DFT results

Experiment gives unstrained SnO2 (rutile, P42/mnm) a band gap of 3.7 eV. GW (G₀W₀@PBE) predicts that rutile tin(IV) oxide [P4_2/mnm] (biaxial ε_∥ = +2.25%, (001) plane) has a calculated band gap E_g of 2.15 eV.
DFT (PBEsol) predicts that Li2AgAl [F-43m] has a B_0 of 57 GPa.
Measurements on Re (P63/mmc) at ambient pressure find a volume of 14.71 Å³/atom (diffraction). optB88-vdW gives hcp rhenium (external pressure of 5 GPa) a mean atomic volume of 14.8 A^3/atom.
When unstrained ZnO (P63mc) is measured, the longitudinal speed of sound is 6.4 km/s (300 K) and the transverse speed of sound is 2945 m/s (single crystal, thickness shear mode). When unstrained ZnO (wurtzite, P63mc) is measured, the Debye temperature is 416 K (extrapolated to 0 K). DFT (PBEsol) predicts that B3 zinc monoxide (-3% [111] uniaxial strain) has a v_L (polycrystal) of 5.916 km s⁻¹, a transverse acoustic velocity v_T in polycrystalline form of 2.546 km s⁻¹ and a Debye characteristic temperature from elastic data of 377.9 K.
Experimentally, GaP (F-43m) has an electron mass of 0.25 m_e (n-type, cyclotron mass, B along [100], pulsed-field cyclotron resonance). DFT (PBEsol) predicts that zinc blende gallium monophosphide (+1.6% biaxial (001) strain at constant perpendicular cell length) has a conduction-band effective mass of 0.33 mₑ.
CHGNet 0.3.0 (machine-learned potential) predicts that Ti2AlC MAX phase (+2% biaxial (0001) strain at constant perpendicular cell length) has a strain energy per atom of 9.523 meV/atom and a mean in-plane stress σ_∥ (positive = tensile) of 4.964 GPa.
EAM (force field) gives CoCu2Al [P4/mmm] (remark: doubtful: it relaxed to a cell whose proportions differ from the given one's by over 8%) a mean atomic volume of 12.9 A^3/atom.
DFT (PBEsol) predicts that AlB2-type yttrium diboride has an electronic density of states near the Fermi level (within about 0.2 eV) of 0.325 states/eV per atom, an average Fermi velocity of 6.110 10⁵ m/s, an unscreened plasma energy averaged over polarisation directions of 5.259 eV, a Drude ħω_p (ab-plane component) of 5.480 eV, a free-carrier plasma energy in the c direction of 4.785 eV and an orientationally averaged ρλ figure of merit of 11.28 10⁻¹⁶ Ω m².